Simulation summary

With HSE06, we obtain for Hg3(SO4)S2 [Cm] a calculated least direct gap of 3.74 eV.
Calculations on Dy5ZrS8 [Immm] with PBEsol yield a formation energy of -2.1 eV/atom.
Calculations on KLiCdSe2 [P3m1] with Boltzmann equation in r2SCAN+rVV10 yield a mean lattice thermal conductivity at 300 K by the Boltzmann equation in r2SCAN of 2.26 W/(m K), a lattice thermal conductivity in its worst direction at 300 K by the Boltzmann equation in r2SCAN of 1.51 W/(m K), a share of the lattice thermal conductivity that is tunnelling between modes at 300 K by the Boltzmann equation in r2SCAN of 3 %, a mean width of the phonons, as a share of their frequency, at 300 K by the Boltzmann equation in r2SCAN of 2.9 %, a ratio of the best direction's lattice thermal conductivity to the worst's at 300 K by the Boltzmann equation in r2SCAN of 1.75 and a lattice thermal conductivity in r2SCAN with dispersion forces at 300 K in grains of 50 nm of 1.4 W/(m K).
Calculations on CuZnScF6 [R3] with r²SCAN yield a density of 4.14 g/cm³ and a cohesive energy of 4.57 eV/atom.
With r²SCAN, we obtain for Ag2GeS3 [Cmc2_1] a calculated band gap of 0.9 eV. When Ag2GeS3 (Cmc21) is measured, the band gap is 2.04 eV (powder, UV-vis diffuse reflectance).
Calculations on Ti3MoC4 [R-3m] with PBEsol yield a coherence length without defects of 58 nm, a product of λ and the phonons' mean square energy of 1118 meV², a spread of the superconducting gap over the Fermi surface of 75 %, a London penetration depth without defects of 63 nm and a logarithmic mean energy of the phonons that couple of 27.3 meV.
With r²SCAN, we obtain for Nb5Ga3 [I4/mcm] a share of sunlight that a flat surface absorbs of 42 %, a plasmonic quality −ε1/ε2 at 633 nm of 0.00, a reflectance at 633 nm of 53 %, a transmittance of daylight through a film 10 nm thick of 18 %, a contrast of the reflectance between polarisations at 633 nm of 0 points and a ratio of the second-greatest to the greatest of the three principal plasma energies of 0.54.
Calculations on BaPd3P [P4/nmm] with r²SCAN yield a volume of 20 Å³/atom.